Calculated properties

1. Al$_{5}$Co$_{2}$Ir$_{2}$Ni(1 1 0) surface in P2/m, #10, d$_{slab}$ = 7.9 Å: PET-OMat-S (machine-learned potential) surface energy per unit area 2.37 J/m^2
2. STi in I4$_{1}$md, #109: hybrid DFT (HSE06) (remark: doubtful: it includes the strain energy of another functional's geometry) formation energy from the elements -1.63 eV atom⁻¹ [measured: STi (P63/mmc): formation enthalpy -65 kcal/mol (298 K)]
3. NiScSi$_{3}$ in Cmmm, #65: hybrid DFT (HSE06) (remark: doubtful: it includes the strain energy of another functional's geometry) formation energy from the elements -0.67 eV atom⁻¹
4. B2 CuPd in Pm$\bar{3}$m, #221, Co$_{\mathrm{Pd}}$ defect, 1-in-16 replacement: DFT (PBEsol) length of lattice vector a 2.955 angstrom, mean distance between the dopant and its 8 nearest neighbours 2.517 angstrom, change in average atomic volume -0.721 %
5. α-Li$_{2}$O: r2SCAN+rVV10 computed largest eigenvalue gap in the neighborhood of the Fermi level 5.666 eV, computed energy separation between the highest filled and lowest empty states 5.666 eV [measured: band gap 8.0 eV]
6. Ca2CdBi2 in Cmc21, (100) surface, 7.1 Å film: PET-OMAD-S (machine-learned potential) surface energy per unit area 0.71 J/m^2
7. O$_{6}$SbScSr$_{2}$ in C2/m, #12, Sn$_{\mathrm{Sb}}$ defect, 1-in-4 replacement: DFT (r2SCAN) length of lattice vector a 9.873 angstrom, lattice parameter b 5.702 angstrom, unit-cell parameter c 5.738 angstrom, mean distance between the dopant and its 6 nearest neighbours 2.044 angstrom, change in average atomic volume 0.985 %
8. C$_{2}$WZr in P3, #143, vanadium incorporated on the zirconium sublattice (6-fold site), 1-in-9 replacement: DFT (r2SCAN) ΔE$_{sub}$ 0.64 eV
9. SnGe3Si6 in Imm2, neutral O interstitial, 30-atom cell, from the pure elements: r2SCAN+rVV10 defect formation energy -3.12 eV
10. CGe$_{10}$Si$_{5}$ in Pm, #6, P$_{\mathrm{Ge}}$ defect (site 3 of 10), 1-in-20 replacement: DFT (PBEsol) density of states N(E) averaged over approximately E$_{F}$ ± 0.4 eV 0.135 states/eV per atom
11. F$_{6}$GaK$_{2}$Li in Fm$\bar{3}$m, #225: SCAN computed largest eigenvalue gap in the neighborhood of the Fermi level 7.476 eV, computed energy separation between the highest filled and lowest empty states 7.476 eV
12. O$_{3}$PbSn(1 0 0) surface in C2/m, #12, d$_{slab}$ = 18.8 Å: DFT (r2SCAN) average nearest-neighbor distance 2.105 angstrom, slab thickness d between the centres of the outermost atoms 17.11 angstrom, separation of the closest pair of atoms 2.000 angstrom
13. NaO$_{2}$S(0 0 1) surface in P2/c, #13, d$_{slab}$ = 8.6 Å: DFT (LDA) electron work function 4.03 eV
14. MgCdS2 in Cm: PET-MAD-S 1.6 (machine-learned potential) volume 24.0 Å³ per atom
15. CoCu$_{2}$Se$_{4}$Sn in I$\bar{4}$2m, #121, Pb$_{\mathrm{Cu}}$ defect, 1-in-8 replacement: hybrid DFT (HSE06) (remark: doubtful: it includes the strain energy of another functional's geometry) ΔE$_{sub}$ 1.62 eV
16. IrPTe in Pca2$_{1}$, #29, S$_{\mathrm{P}}$ defect, 1-in-8 replacement: BLYP (remark: doubtful: it includes the strain energy of another functional's geometry) ΔE$_{sub}$ 1.10 eV
17. Hf$_{2}$S$_{10}$Ti$_{2}$Zr in P3m1, #156, Fe$_{\mathrm{Ti}}$ defect (site 1 of 2), 1-in-6 replacement: HSE12 (remark: doubtful: the run may have ended in a false, metastable or unconverged electronic or spin state) computed largest eigenvalue gap in the neighborhood of the Fermi level 0.573 eV, computed energy separation between the highest filled and lowest empty states 0.000 eV, total spin moment per cell 0.500 μ_B, largest local spin magnetic moment μ$_{spin}$ 1.516 μ_B
18. As$_{2}$Cd in I4$_{1}$22, #98, Bi$_{\mathrm{Cd}}$ defect, 1-in-8 replacement: DFT (r2SCAN) ΔE$_{sub}$ 1.60 eV
19. chalcopyrite As$_{2}$SnZn, Au$_{\mathrm{Sn}}$ defect, 10% Au substitution: vdW-DF-cx (remark: doubtful) total spin moment per cell 0.001 μ_B, largest local spin magnetic moment μ$_{spin}$ 0.000 μ_B
20. BaAg2AlSe4 in I222: DFT (r2SCAN) density of states N(E) averaged over approximately E$_{F}$ ± 0.2 eV 0.354 states/eV per atom
21. Nb$_{3}$S$_{8}$Ta$_{3}$ in Pm, #6: DFT (r2SCAN) density 6.618 g/cm³, average nearest-neighbor distance 2.476 angstrom, length of lattice vector a 9.628 angstrom, lattice parameter b 3.369 angstrom, unit-cell parameter c 9.629 angstrom, lattice parameter β (conventional cell) 120.0 °
22. Bi$_{2}$O$_{4}$Zn(0 1 0) surface in C2/m, #12, d$_{slab}$ = 3.4 Å: BEEF-vdW (remark: doubtful: it includes the strain energy of another functional's geometry) surface energy per unit area 0.40 J/m^2
23. K$_{2}$NbO$_{6}$Sn in Fm$\bar{3}$m, #225, Ga$_{\mathrm{Sn}}$ defect, 1-in-4 replacement: DFT (PBEsol) density of states N(E) averaged over approximately E$_{F}$ ± 0.4 eV 0.584 states/eV per atom
24. MgHfO3 in R-3, (10-11) surface, 8.7 Å film: hybrid DFT (HSE06) electron affinity 2.26 eV
25. Au$_{4}$GaGe$_{3}$La$_{2}$ in P$\bar{4}$m2, #115, Tl$_{\mathrm{Ga}}$ defect, 1-in-4 replacement: r2SCAN+SOC density of states N(E) averaged over approximately E$_{F}$ ± 0.4 eV 0.352 states/eV per atom
26. TaIr, (101) film, about 11 Å thick ({210} on the underlying cubic axes), with Co for the outermost Ir: DFT (PBEsol) density of states N(E) averaged over approximately E$_{F}$ ± 0.2 eV 0.965 states/eV per atom
27. C$_{9}$LaW$_{8}$ in Cc, #9, middle one of the dopant pairs: DFT (r2SCAN) minimum distance between the two lanthanum atoms 4.134 angstrom
28. Cr$_{2}$TaW in P4/mmm, #123, v$_{\mathrm{Cr}}^{0}$ defect, calculated in a cell of 32 atoms: r2SCAN+rVV10 density of states N(E) averaged over approximately E$_{F}$ ± 0.4 eV 0.690 states/eV per atom
29. InNTi$_{2}$ in R3m, #160, O$_{\mathrm{N}}$ defect, 1-in-7 replacement: DFT (r2SCAN) ΔE$_{sub}$ -1.05 eV
30. Cd$_{2}$CsNaSb$_{2}$ in P$\bar{3}$m1, #164: DFT (PBEsol) frequency of the lowest Γ-point optical mode (negative values denote imaginary frequencies) 45.28 1/cm
31. Cl$_{4}$K$_{2}$Ni(1 0 0) surface in I4/mmm, #139, d$_{slab}$ = 11.8 Å: DFT (r2SCAN) net magnetization 0.29 μ_B/atom
32. AuIr$_{2}$Zn$_{4}$ in Cmmm, #65: rMS-RPBEl density of states N(E) averaged over approximately E$_{F}$ ± 0.4 eV 0.310 states/eV per atom